Computed values

Within GGA-PBEsol, Sc₂SnN [R3̄m, No. 166] is found to have an elastic stiffness coefficient c13 of 55.27 GPa, an elastic stiffness coefficient c33 of 226.0 GPa, an elastic stiffness coefficient c44 of 62.76 GPa, a direction-averaged ωp of 4.067 eV, an orientationally averaged ρλ figure of merit of 18.59 10⁻¹⁶ Ω m² and a (ρλ)_ab of 13.85 10⁻¹⁶ Ω m². Within DFT-LDA, Ba₄As₂BrI [R3̄m, No. 166] is found to have a volume of 37.3 Å3/atom. Within GGA-PBEsol, Ni₇Ag [Fm3̄m, No. 225] is found to have a spin polarization near the Fermi level of -77.20 %, a polycrystalline shear modulus in the Voigt-Reuss-Hill approximation of 88.71 GPa, a polycrystalline Young's modulus (Hill) of 233.1 GPa, an elastic stiffness coefficient c11 of 275.6 GPa, an elastic stiffness coefficient c12 of 174.8 GPa and an elastic stiffness coefficient c44 of 129.5 GPa. ZrZnCuIn [F4̄3m, No. 216] was studied in r²SCAN, where its formation energy from the elements equals -0.18 eV/atom. RbCsSc₂S₄ [P6̄m2, No. 187] was studied in DFT-LDA, where its formation energy from the elements equals -1.94 eV/atom. HfCl₃Br [Pmn2₁, No. 31] was studied in MACE-MPA-0+D3(BJ) (machine-learned potential) (remark: without LO-TO splitting), where its top zone-centre optical mode equals 377 cm-1. Within r²SCAN, InAl5As3P3 [P3m1] is found to have a conduction-band effective mass of 0.33 m_0. Within r²SCAN, trigonal BaSi₂ (+0.75% equibiaxial strain in (101̄0)) is found to have a volume of 25.8 Å3/atom. Experimentally, unstrained BaSi2 (P-3m1) has a volume of 25.20 Å³/atom (diffraction).